{"formula": "LaCoO3", "sg": "P-1", "xc": "r2SCAN+U", "average volume per atom [Å³ per atom]": 11, "observed": "LaCoO3 (Pm-3m): volume = 11.15 Å³/atom (diffraction)"}
{"formula": "BaMnBiF", "sg": "P4/nmm", "xc": "r2SCAN+rVV10", "magnetic moment per atom [μB per atom]": 0.0}
{"formula": "Cs2SrSn4", "sg": "P21/m", "xc": "HSE06 hybrid DFT", "calculated minimum vertical gap between the valence and conduction bands [eV]": 1.39}
{"formula": "K₂MgZnF₆", "sg": "P4/mmm, no. 123", "xc": "HSE06 hybrid DFT", "E_f [eV per atom]": -3.1}
{"formula": "Li₂Ga", "sg": "Cmcm, no. 63", "xc": "r2SCAN meta-GGA", "D_calc [g cm⁻³]": 3.03, "energy above the convex hull of competing phases [meV atom⁻¹]": -10, "crystal binding energy relative to isolated atoms [eV per atom]": 2.32, "DOS(EF) [per eV per atom]": 0.21}
{"formula": "Rb₂FeTiO₄", "sg": "C2, no. 5", "xc": "r2SCAN+U", "average volume per atom [Å³ per atom]": 26}
{"formula": "Mo₃Cl₇", "sg": "C2/m, no. 12", "xc": "r2SCAN+U+rVV10", "maximum atomic magnetic moment μ_max [μ_B]": 2.62, "magnetization [T]": 0.00, "energy advantage of parallel spin alignment over the best alternative arrangement [meV per magnetic atom]": -115}
{"formula": "thallous iodide", "sg": "Cmcm, no. 63", "xc": "r2SCAN meta-GGA", "E_f [eV per atom]": -0.8, "observed": "formation enthalpy = -123.8 kJ/mol (298 K)"}
{"formula": "Al₃PSe₃", "sg": "Pc, no. 7", "xc": "r2SCAN meta-GGA", "calculated minimum vertical gap between the valence and conduction bands [eV]": 1.84}
{"formula": "CuBeS₂", "sg": "I-42d, no. 122", "xc": "DFT (PBE)", "bulk modulus B [GPa]": 86}
{"formula": "In₂ZrI₆", "sg": "P4/mnc, no. 128", "xc": "r2SCAN+rVV10", "magnetic moment per atom [μB per atom]": 0.0}
{"formula": "Mn₂OBr₂", "sg": "I-4m2, no. 119", "xc": "r2SCAN+U", "average volume per atom [Å³ per atom]": 23}